At the PET-OMAD-S (machine-learned potential) level, ordered CdSe0.5Te0.5 (space group R3m) (under an applied pressure of 3 GPa) shows a mean atomic volume of 29.4 Å³ per atom. According to r²SCAN, LuAP (space group R3m) (remark: doubtful: it includes the strain energy of another functional's geometry) has a formation energy per atom of -3.54 eV per atom. According to PBEsol+SOC, NiRu5Ge3Si3 (space group Imm2) (+0.8% [010] uniaxial strain) has a computed VBM–CBM gap of 0.00 eV. At the PBE+D3(BJ) level, SrC2N2Se2 (space group C2/c) (-3.6% [001] uniaxial strain) shows a computed VBM–CBM gap of 3.24 eV. According to GGA-PBEsol, ZrWC2 (space group P-6m2) (-2% biaxial strain in the (0001) plane) has a wavenumber of the lowest-lying optical phonon at the Brillouin zone centre (negative if imaginary) of 150.2 cm-1. According to DFT-LDA, ferroelectric LiNbO3 (space group R3c) has a wavenumber of the lowest-lying optical phonon at the Brillouin zone centre (negative if imaginary) of 153.2 cm-1. According to DFT-LDA, WMo3Se8 (space group Pm) has a formation energy per atom of -0.57 eV per atom. In experiments on Ba2YNbO6 (Fm-3m), the band gap is 3.8 eV (powder, diffuse reflectance). At the r2SCAN0 level, cubic double perovskite BYNO shows a computed VBM–CBM gap of 5.50 eV. According to GGA-PBE, NbTaO5 (space group P2/m) (remark: doubtful: it includes the strain energy of another functional's geometry) has a formation energy per atom of -2.74 eV per atom. According to WC, molybdenum diarsenide (space group Pa-3) (remark: doubtful: the run may have ended in a false, metastable or unconverged electronic or spin state) has a DOS near EF (about ±0.4 eV) of 1.489 states/eV per atom and a max. atomic spin moment ms of 0.000 μ_B. At the GGA-PBEsol level, ordered Ta0.5Nb0.5Ru (space group P4/mmm) shows a formation energy per atom of -0.25 eV per atom. At the EAM (force field) level, Ni3Co3Cu2 (space group R-3m) (remark: without LO-TO splitting) shows a highest-frequency Γ mode without LO–TO splitting of 266 cm-1.